First-principles data

r²SCAN predicts that S5 Sc4 Si1 Y2 (No. 12) has an intermediate-to-maximum principal plasma frequency ratio of 0.98, a solar absorptance of a flat surface of 47 %, a visible light transmittance of a film 200 nm thick of 1 %, a LSPR quality factor −ε′/ε″ (λ = 555 nm) of 0.00, a 555 nm reflectivity of 23 % and an absolute reflectance anisotropy between polarizations at 555 nm of 3 points.
HSE06 with spin-orbit coupling where it matters, over all directions predicts that SrAs2O6 (P-31m) has an average electron effective mass of 0.46 m_0.
r2SCAN's bands fitted to HSE06's (with spin-orbit coupling) predicts that Bi2 Mg7 Si2 (No. 166) (temperature: 900, bands: hse06, carriers: holes, doping: 19) has an input bandgap (HSE06+SOC) of 0.12 eV.
r2SCAN+rVV10 gives Sb2O2ClF (Pc) a crystal density of 4.93 g cm⁻³ and a cohesive energy of 3.87 eV atom⁻¹.
strained cells' stresses (r2SCAN+rVV10) gives Ca1 Sn4 Te5 (No. 87) (temperature: 600, bands: hse06, carriers: electrons, doping: 19) a longitudinal elastic constant supplied to AMSET of 83 GPa.
r²SCAN gives As1 Cu1 Si1 Zr1 (No. 129) (spin-orbit: if heavy) a line resistivity at 8 nm linewidth and 300 K (square cross-section, r2SCAN with any spin-orbit coupling correction) of 47.6 μΩ·cm.
r²SCAN gives the (101) surface of Bi2BeO4 (Fddd) (remark: perhaps lowered by a distortion) an E_surf of 0.17 J/m2.
r2SCAN+rVV10 predicts that LiVCl6 (R-3) has a volume of 21.1 Å3/atom.
In experiments on NbGe2 (P6422), the electron–phonon coupling constant is 0.51 (single crystal, by McMillan's formula, inverted McMillan equation). linear response in r2SCAN gives NbGe2 (niobium digermanide) (No. 62) an electron-phonon coupling constant λ of 0.63.
r²SCAN predicts that Ni3 Pt1 Zn4 (No. 47) has a net magnetization of 0.00 μB/atom.
G0W0@r2SCAN (with r2SCAN's spin-orbit coupling added) predicts that Ge1 O8 Zr3 (No. 121) has a theoretical difference between the direct and fundamental band gaps (G0W0+SOC) of 0.20 eV.
r²SCAN predicts that the Cu1 Rb3 S4 Ti1 (021) surface (No. 20) (alternate slab termination) (remark: perhaps lowered by a distortion) has an E_surf of 0.19 J/m2.
rev-vdW-DF2 gives Ag3 Br1 (No. 139) a crystal density of 7.70 g cm⁻³, an E_hull (compound itself excluded from the hull) of 66 meV per atom and a total density of states (TDOS) at EF of 0.26 per eV per atom.
r2SCAN+rVV10 predicts that Ag1 As1 Cu1 P3 (No. 2) has a formation energy of -0.05 eV atom⁻¹.
Boltzmann equation in r2SCAN gives RbHgCd2Te3 (P42/mnm) (temperature: 300) a mean relative spectral width of the phonon modes at 300 K from Boltzmann transport theory at the r²SCAN level of 10.16 %.
r2SCAN, averaged at 300 K, over all directions gives BaAu2GeS4 (I222) a direction-averaged hole mass of 0.58 m_0.